First-principles data

(0001) BaNi3O7 surface (R-3, rhombohedral), slab: large by learned potential, on a structure that it relaxed and DFT didn't => adsorption energy of OH by a learned potential, on a structure that it relaxed and DFT didn't 1.67 eV
NiSc5Nb6O24 (P2/c) by r²SCAN => volume 11 Å³/atom
(11-20) MgZnS2 surface (P3m1, trigonal) by r²SCAN => surface energy 0.6 J/m2
Ga2O3 (gallium sesquioxide) (P6_3/mmc, hexagonal), (0001) slab by r²SCAN (remark: may be polar) => surface energy 1.9 J/m2
TaMo2O6 (P4_2/mnm, tetragonal) by r²SCAN => largest atomic moment 1.00 μB, magnetisation 0.00 T, lead of parallel spins over the best other order -86 meV per magnetic atom
Zn11Fe6Sn6O32 (R32, rhombohedral) by r²SCAN+U => net moment 0.0 μB/atom
(110) Sn2OF2 surface (C2/m, monoclinic) by the study of adsorption in HSE06 (starting from r²SCAN+rVV10's structures) => adsorption energy of CO by HSE06 -0.01 eV
La4Ni3Ir (Pmm2) by r²SCAN => volume 23 Å³/atom
spinel ZnSc2Se4 by r²SCAN => net moment 0.0 μB/atom
(001) MgPd4 surface (Cmmm, orthorhombic) by r²SCAN => surface energy 1.6 J/m2
(102) Tm2CuAl surface (P4/mmm, tetragonal) by r²SCAN => surface energy 1.2 J/m2
Mg8Mo16O55Te (P1, triclinic) by HSE => calculated band gap 2.8 eV
W3Mo3C4 (P6_3cm, hexagonal), non-spin-polarized by r²SCAN => energy of formation 0.1 eV/atom
(100) Sr3Cu2In3 surface (C2/m, monoclinic) by r²SCAN (remark: on the first side of (100), N next to Sr, H to In and Sr) => barrier to splitting adsorbed NH3 in r2SCAN 1.11 eV, barrier to splitting gaseous NH3 in r2SCAN 0.36 eV, energy of NH3's fragments side by side in r2SCAN -0.78 eV, transition-state energy for splitting NH3 in r2SCAN 0.36 eV
Hg2Ta2O7 (Imma, orthorhombic) by HSE => calculated least direct gap 2.02 eV, calculated band gap with spin-orbit coupling 1.99 eV, density 10.11 g/cm³, energy above competing phases 38 meV/atom; vs expt.: Hg2Ta2O7 (Fd-3m): band gap = 1.8 eV (n-type electrode)
(110) Ni3Ga3Ge4 surface (Im-3m, cubic), non-spin-polarized by r²SCAN => surface energy 0.8 J/m2
dimorphite (tetraarsenic trisulfide) by r²SCAN+rVV10 => density 3.55 g/cm³, energy above competing phases 16 meV/atom, cohesive energy 3.19 eV/atom; vs expt.: density = 3.58 g/cm³ (dimorphite (II), natural mineral)
Cs2RbYH6 (Fm-3m, cubic) by r²SCAN => bulk modulus 16 GPa
CsCaSiTe3 (P-31m, trigonal) by r²SCAN+rVV10 => volume 39 Å³/atom
W4GeSi5 (Pmma, orthorhombic) by r²SCAN => bulk modulus 236 GPa
Ba2CuNb3O10 (P4/mmm, tetragonal) by r²SCAN => volume 16 Å³/atom
Cs3Cu2Cl5 (Pnma, orthorhombic) by derived from HSE06, and from the study of self-trapping (r²SCAN, with the carrier's self-interaction removed), with any spin-orbit correction => calculated band gap, with any spin-orbit shift, less the depth of the self-trapped hole's level 2.54 eV
Pd3Se (Cmcm, orthorhombic) by r²SCAN => energy of formation -0.2 eV/atom
CdGaPS (R3m) by r²SCAN+rVV10 => bulk modulus 75 GPa
KMo2O4F5 (Pmn2_1, orthorhombic) by DD-r²SCANH with spin-orbit coupling => calculated band gap 6.5 eV
(112) Ba2LaCu2TaO9 surface (P4/mmm, tetragonal) by r²SCAN => surface energy 1.1 J/m2
Ag2MgSnSe4 (I-4, tetragonal) by r²SCAN+rVV10 => bulk modulus 51 GPa
Ca2C3H3IBr3 (P-3) by HSE => calculated least direct gap 2.92 eV, calculated band gap with spin-orbit coupling 2.92 eV
Mg6GaO8 (Fm-3m, cubic) by r²SCAN, with the LDA for the positron => positron lifetime in the perfect crystal 177 ps
MnSi2 (Fddd) by r²SCAN => density 5.29 g/cm³, cohesive energy 4.30 eV/atom, states at Fermi level 0.142 per eV per atom; vs expt.: MnSi2 (tetragonal): density = 5.24 g/cm³
TaOI2 (C2/m, monoclinic) by r²SCAN+rVV10 => volume 27 Å³/atom; vs expt.: volume = 26.61 Å³/atom (293 K, diffraction)
MgTiPt2 (I4/mmm, tetragonal) by r²SCAN => volume 15 Å³/atom